- cesium nickel chloride in P63/mmc, under uniaxial strain of +2.4% in the [0001] direction, other dimensions fixed: PBEsol total magnetic moment per atom 0.4 Bohr magnetons per atom
- rock-salt titanium carbide, at 8 gigapascals: MEAM (force field) volume per atom 10 Å³/atom; vs expt.: TiC (Fm-3m) at ambient pressure: volume 10.13 Å³/atom (diffraction)